Computed values

Measurements on Al1 Cu1 (C2/m) find a volume of 14.03 Å³/atom (diffraction). When Al1 Cu1 (space group P-1, #2) is calculated with DFT (PBE), the volume is 14.2 Å³/atom.
Experiment gives NiSi2 (Fm-3m) at ambient pressure a volume of 13.17 Å³/atom (diffraction). When CaF2-type NiSi2 (under 4 GPa pressure) is calculated with GFN1-xTB (tight binding), the volume is 14.4 Å³/atom.